With r²SCAN, we obtain for calcium metaplumbate (No. 33) (nonmagnetic calculation) a computed direct gap E_g^dir of 1.31 eV.

With r²SCAN, we obtain for Li2PtGa (F-43m) a total magnetic moment per atom of 0.00 μB per atom.

Calculations on InGa₂Se₃ (No. 1) with r2SCAN+rVV10 yield a total magnetic moment per atom of 0.00 μB per atom.

Calculations on NiBe (Pm-3m) with r²SCAN yield an atomic volume of 8.7 Å3/atom.

With r2SCAN+rVV10, we obtain for WOSBr (No. 5) an atomic volume of 20.3 Å3/atom.

As measured, Mn2FeMoO6 (R3) has an ordered moment of 4 μB (for Mn, 10 K, powder neutron diffraction). With r2SCAN+U, we obtain for Mn₂FeMoO₆ (No. 1) a largest local moment of 4.12 μB, a magnetization of 0.00 T and a ferromagnetic stabilization energy relative to the lowest competing magnetic order of -27 meV per magnetic atom.

Calculations on LiTaS₂ (No. 194) (temperature: 300) with Boltzmann equation in PET-MAD, on a structure that the potential relaxed and DFT didn't yield a mean LTC at 300 K (phonon Boltzmann equation, machine-learned force field) of 5.29 W/(m K), a MLIP-BTE lattice thermal conductivity κ_L in the best-conducting direction at 300 K of 6.90 W/(m K), a smallest principal value of the MLIP-based BTE lattice thermal conductivity tensor at 300 K of 2.06 W/(m K), a ratio of maximum to minimum directional lattice thermal conductivity at 300 K from the Boltzmann transport equation with a machine learning interatomic potential of 3.35, an orientation-averaged phonon thermal conductivity at 300 K excluding phonon-isotope scattering (BTE with MLIP force constants) of 5.31 W/(m K) and an average phonon broadening relative to mode frequency at 300 K from the BTE with a machine-learning force field of 3.0 %.

Calculations on CuHfTaSe₅ (No. 36) with r2SCAN+rVV10 yield a total magnetic moment per atom of 0.00 μB per atom.

Calculations on PbPtO₃ (No. 63) with r²SCAN yield an enthalpy of formation of -0.88 eV atom⁻¹.

In experiments on BaZrS3 (Pnma), the band gap is 1.73 eV (perovskite, direct, UV-Vis and photoluminescence). Calculations on GdFeO3-type barium zirconium sulfide with r2SCAN+rVV10 yield a computed bandgap energy of 1.33 eV.

Calculations on AgScTe4 (P21/c) with r²SCAN yield an atomic volume of 29.8 Å3/atom.

Calculations on ZnAlPS (No. 160) with HSE yield a computed bandgap energy of 3.08 eV.